Computed values

According to r2SCAN meta-GGA, α-PbO2-type TiO2 has an atomic volume of 10.2 Å³/atom. When TiO2 (P42/mnm) is measured, the volume is 10.41 Å³/atom (diffraction).
At the r2SCAN meta-GGA level, the (102) surface of LuAgSb2 [P4/nmm] shows a work function Φ of 4.27 eV.
According to r2SCAN meta-GGA, Fe7Ni3 [#123] has an average surface energy of the equilibrium crystal shape of 2.48 J m⁻², a dominant facet family's share of the equilibrium crystal shape (ECS) area of 40 %, a flatness of the crystal's equilibrium form of 1, an elongation of the Wulff shape of 1.03, a Wadell sphericity of the Wulff polyhedron of 0.95 and a 5 nm particle formation energy of 0.183 eV/atom.
According to r2SCAN meta-GGA, Gd4Ni2Si2Bi [#62] has a ρ of 8.35 g/cm³, an energy relative to competing phases of -34 meV atom⁻¹, a cohesive energy per atom of 4.94 eV/atom and a D(EF) of 0.48 per eV per atom.
At the r2SCAN meta-GGA level, Ti3FeNi12 [P-6m2] shows a G-modulus of 100 GPa and a Young's modulus E of 259 GPa.
According to r2SCAN meta-GGA, BaZn(CN2)2 [Pbca] has a bulk modulus of 48 GPa.
According to r2SCAN meta-GGA, a neutral V_Se center in CuScSe2 [#156] (selenium chemical potential at its upper limit) has an E_form of 2.81 eV.
At the r2SCAN meta-GGA level, Ti2ZnIn [#123] shows a ρ of 6.60 g/cm³, an energy relative to competing phases of -14 meV atom⁻¹, a cohesive energy per atom of 3.59 eV/atom and a D(EF) of 0.26 per eV per atom.
According to the study of a defect (r2SCAN, against HSE06's band edges), interstitial Cu in Ca3MgO4 [Cmmm] has a mid-gap defect formation energy in the most favourable chemical-potential limit of 2.67 eV and a Cu_i formation energy (EF at midgap, elemental Cu reference) of 2.67 eV.
According to HSE06 hybrid DFT, Sr3ZnSn2 [Pnma] has a calculated bandgap energy of 0.00 eV.
According to HSE06 hybrid DFT, Ag2Se [Pnma] has a net magnetic moment μ of 0.00 Bohr magnetons per atom.
According to r2SCAN meta-GGA, Ta2VIr [#225] has an atomic volume of 15.7 Å³/atom.
According to r2SCAN meta-GGA, Sc2InS4 [C2/m] has a bulk modulus of 50 GPa.
At the r2SCAN+U level, Sr2Mn(PO4)(P2O7) [#14] shows an E_form of -2.85 eV/atom.
According to r2SCAN meta-GGA, the (01-15) surface of La2IrCu3 [R-3m] has a work function Φ of 2.94 eV.
At the r2SCAN meta-GGA level, NpGe3 [Pm-3m] shows an E_form of -0.34 eV/atom.
According to a search for surface states (r2SCAN), T2-MgAl2C2 has a calculated in-gap extent of unoccupied surface states below the bulk CBM of 0.06 eV, a calculated extension of filled surface states into the gap from the valence band edge of 0.00 eV and a calculated total in-gap energy width of surface states of 0.06 eV.
According to the study of a defect (r2SCAN+rVV10, against HSE06's band edges), an Au_i center in MgZn2Te3 [#9] has a mid-gap defect formation energy in the most favourable chemical-potential limit of 1.68 eV and an interstitial E_f at EF = Eg/2 (elemental chemical potential) of 1.68 eV.
According to r2SCAN with spin-orbit coupling, CaSn4Te5 [I4/mmm] (temperature: 300, doping: 20) has an electron conductivity effective mass m*c (n = 10²⁰ cm⁻³, T = 300 K) of 0.24 m₀, a peak thermoelectric power factor (PF) for electrons at 300 K with a constant relaxation time of 10 fs of 6.3 μW/(cm K²), a doping-optimised n-type power factor along the most favourable axis at 300 K for a 10 fs scattering time of 7.8 μW/(cm K²), a hole conductivity effective mass m*c (p = 10²⁰ cm⁻³, T = 300 K) of 0.14 m₀, a maximum p-type power factor at 300 K (τ = 10 fs) of 5.5 μW/(cm K²) and a p-type PF_max (best axis, 300 K, τ = 10 fs) of 23.7 μW/(cm K²).
At the r2SCAN meta-GGA level, a (3 3 1) slab of TiFe5 [#216] shows a surface energy per unit area of 2.60 J m⁻².
At the r2SCAN meta-GGA level, Ta8Sn [#12] shows a bulk modulus of 193 GPa.
At the r2SCAN+rVV10 level, the (01-12) surface of CaHgO2 [R-3m] shows an electron affinity at the semilocal level of 2.77 eV and an ionization potential (semilocal DFT) of 5.58 eV.
At the r2SCAN meta-GGA level, PdZn7Ge8As12P4 [#1] shows an atomic volume of 21.8 Å³/atom.
At the r2SCAN meta-GGA level, GdICl2 [#11] (remark: the magnetic order is undecided) shows a net magnetic moment μ of 1.75 Bohr magnetons per atom.
At the r2SCAN+rVV10 level, Sr5Cu2O8 [I4/mmm] shows a ρ of 5.49 g/cm³, an energy relative to competing phases of 36 meV atom⁻¹ and a cohesive energy per atom of 5.05 eV/atom.
According to r2SCAN meta-GGA, Ba16MoGe16Si15 [R3] has a G-modulus of 30 GPa and a Young's modulus E of 76 GPa.
According to r2SCAN+U, a (1 1 -2) slab of CuMn2O5 [#15] (remark: may be polar) has a surface energy per unit area of 1.15 J m⁻².
According to r2SCAN+rVV10, the (110) surface of Sr7Bi3O2 [I4/mmm] has a surface energy per unit area of 0.60 J m⁻².
According to r2SCAN meta-GGA, Mg3ZnO4 [Cm] has a net magnetic moment μ of 0.00 Bohr magnetons per atom.
At the r2SCAN+rVV10 level, a (0001) slab of Ba4O3 [#166] shows a surface energy per unit area of 0.56 J m⁻².
According to r2SCAN+rVV10, Sc5GeTe4 [#166] has a bulk modulus of 72 GPa.
According to r2SCAN meta-GGA, a (1 0 0) slab of Nd2Ta2O7Cl2 [#12] (remark: 4f levels left out) has a VBM depth below vacuum of 8.08 eV.